{"compound": "Zn5AgSi", "space_group": "P4/mmm", "method": "DFT (PBEsol)", "remark": "without LO-TO splitting", "highest-frequency Γ mode without LO–TO splitting [cm⁻¹]": 283}
{"compound": "Nb5Cr", "space_group": "No. 65", "system": "under 5 GPa", "method": "DFT (r2SCAN)", "unit-cell parameter a [Å]": 4.663, "b-axis length [Å]": 13.24, "c-axis lattice parameter [Å]": 3.211, "crystallographic density Dx [g cm⁻³]": 8.652, "mean nearest-neighbor separation [Å]": 2.667, "shortest Cr nearest-neighbour distance [Å]": 2.619}
{"compound": "Zr2N2S", "space_group": "I4/mmm", "method": "PET-OMAD-S (machine-learned potential)", "remark": "without LO-TO splitting", "highest-frequency Γ mode without LO–TO splitting [cm⁻¹]": 616}
{"compound": "RbLiZnF6", "space_group": "No. 149", "system": "uniaxial strain ∥ [0001]: -0.75%", "method": "DFT (r2SCAN)", "elastic strain energy [meV atom⁻¹]": 0.081, "longitudinal stress in uniaxial tension (+) or compression (−) [GPa]": -0.233}
{"compound": "PtCuNi2", "space_group": "No. 123", "method": "PBEsol+SOC", "remark": "doubtful: it includes the strain energy of another functional's geometry", "mixing enthalpy with respect to Pm-3m PtNi3 and Pm-3m PtCu3 [meV atom⁻¹]": 30.48}
{"compound": "cubic perovskite strontium metasilicate", "experimental value": "SrSiO3 (C2/c): volume 14.87 Å³/atom (293 K, diffraction)", "method": "rev-vdW-DF2", "volume per atom [Å3/atom]": 10}
{"compound": "Pd3Sn2S2", "space_group": "R-3m", "method": "PET-OMat-S (machine-learned potential)", "Hill shear modulus [GPa]": 26.99, "modulus of elasticity (Hill average) [GPa]": 71.41, "elastic constant C11 [GPa]": 88.04, "elastic constant C12 [GPa]": 45.05, "elastic constant C13 [GPa]": 54.61, "elastic constant C33 [GPa]": 138.4}
{"compound": "BaO2 (barium dioxide)", "space_group": "No. 63", "system": "-3.6% uniaxial deformation along [010], cell otherwise fixed", "method": "DFT (PBEsol)", "mean nearest-neighbor separation [Å]": 1.832, "shortest O nearest-neighbour distance [Å]": 1.469, "d_max from O to its first coordination shell [Å]": 1.469}
{"compound": "Zr3Ti6CN2", "space_group": "C2/m", "method": "HSE03", "calculated energy band gap [eV]": 0.0}
{"compound": "LaNi4Ga", "space_group": "No. 65", "method": "hybrid DFT (HSE06)", "remark": "without LO-TO splitting", "highest-frequency Γ mode without LO–TO splitting [cm⁻¹]": 279}
{"compound": "InZn3GaSe6", "space_group": "No. 160", "method": "PET-OMAD-S+D3(BJ) (machine-learned potential)", "formation energy [eV atom⁻¹]": -0.5}
{"compound": "PbSiGe6", "space_group": "No. 82", "system": "+1% (001) biaxial strain", "method": "DFT (PBEsol)", "lowest zone-centre optic mode frequency (negative when imaginary) [cm⁻¹]": 55.38}